{"compound": "kosmochlor (NaCrSi2O6)", "method": "GGA-PBEsol", "remark": "in its own antiferromagnetic order", "total magnetic moment per atom [μB/atom]": 0.00}
{"compound": "L12 Ni3Al", "method": "vdW-DF2", "total magnetic moment per atom [μB/atom]": 0.18, "lab value": "net moment 0.0563 μB/atom (at a low temperature)"}